DFT results

## RbCrI3 (C2/m), spins ferromagnetic
r2SCAN results
computed band gap: 0.0 eV

## Al2B6N5P3 (P3m1), +1% uniaxial strain along [1-100]
r2SCAN results
computed band gap: 0.4 eV

## Ta₂Te₈VW (P3m1, No. 156), +1.6% biaxial (0001) strain at constant perpendicular cell length
HSE06 results
computed band gap: 0.0 eV

## wolframite-type MoNiO₄, parallel spins
N12-SX results
computed band gap: 2.2 eV
observed: MoNiO4 (P2/c): band gap 1.7 eV (polycrystal, 295 K, optical reflectance edge)

## C₂CoPu (Amm2, No. 38), (001) in-plane biaxial strain of +0.75%
LDA results
computed band gap: 0.0 eV

## AuCuY₄Zn₂ (Pmm2, No. 25), in the Y₄CdAuZn₂ lattice
vdW-DF-C09 results
computed band gap: 0.0 eV

## Pt₂Si₂U (P4/nmm, No. 129)
PBEsol+SOC results
computed band gap: 0.0 eV
observed: band gap 0 eV (CaBe2Ge2 type, a metal, no gap)

## Gd4SnPTe2 (Imma), C2/m order with 62% unlike pairs
HSE06 results
computed band gap: 0.0 eV

## Au3In4Sn (P4mm)
LDA results
computed band gap: 0.0 eV

## Br₄CsIn₂Rb (C2, No. 5), C2 configuration, 100% heteroatomic pairs
HSE06 results
computed band gap: 2.9 eV

## Ca₂NbO₆Sc (Fm3̄m, No. 225), in the Sr₂ScNbO₆ lattice
DD-PBE0 results
computed band gap: 4.5 eV

## MoO₆W (P4/nmm, No. 129)
TPSS results
computed band gap: 0.0 eV